DFT results

formula  symmetry  system  theory  calculated band gap Eg [eV]  measured
TaNb3N4  Pmm2  -  DFT (PBEsol)  0.0  -
Cd3SSeTe (010)  Cm  slab thickness = 8.8 Å  HSE06 hybrid DFT  2.3  -
Cs2ZrF6  P-3m1  (10-10) surface, 10.7 Å film  HSE06@PBE  8.5  -
TiGe2O6  C2  -  r2SCAN0  7.0  -
Sc3AlN4  P-43m  -  DFT (PBE)  2.4  -
rutile GeO2  P42/mnm  -  HSE06@PBE  3.4  band gap = 4.68 eV (rutile)
Zn3CdSe4O12  P-1  -  r2SCAN meta-GGA  4.0  -
InAl2N3  Cm  -  DFT (PBEsol)  1.5  -
RbSrCl3  Cmcm  -  HSE06 hybrid DFT  6.5  -
ScAg2  -  (100)-oriented slab, approximately 7 Å thick, with Hg on the outermost Ag sites  HSE06 hybrid DFT  0.0  -
In2TeSe  Cm  sheet, 1 layer  DFT-LDA  1.3  -
HfSSe  P3m1  free-standing 2D crystal, 4-layer  PBE+D3(BJ)  0.6  -
MgZn2O3 (11-20)  P3m1  slab thickness = 6.5 Å  PBE+D3(BJ)  1.9  MgZn2O3 (alloy, P63mc): band gap = 3.99 eV (film, optical transmission)
ilmenite-type MgTiO3  -  -  GW (G0W0@PBE)  5.6  band gap = 3.7 eV (298 K)
Ta2O5 (010)  Pmmn  slab thickness = 13.0 Å  HSE06@PBE  2.9  Ta2O5 (phase not stated): band gap = 4.0 eV (n-type)
MgZnIn4O8  F-43m  -  DFT-LDA  1.7  -
anti-Ruddlesden–Popper Ca4Bi2O  -  -  r2SCAN meta-GGA  1.2  -
2H-GaS  -  -  HSE06 hybrid DFT  2.3  band gap = 2.58 eV (2H beta layered hexagonal, 300 K, optical absorption)
Ti4Al3Si4Ge  C2  -  DFT (PBE)  0.0  -
ScYN2  P4/mmm  -  DFT (PBEsol)  0.0  -
Bi-I (0001)  -  slab thickness = 3.9 Å  r2SCAN meta-GGA  0.7  bulk Bi (R-3m): smallest direct gap = 0.01 eV (0 K, L-point gap of a semimetal, indirect band overlap)
β-Si3N4 (0001)  -  slab thickness = 7.3 Å  HSE06 hybrid DFT  3.2  bulk Si3N4 (amorphous): band gap = 5.0 eV (approximate value)
AlB2  -  (11-20)-oriented slab, ca. 8 Å thick  SCAN  0.0  -
InAlO3  Imma  -  DFT (PBEsol)  1.6  -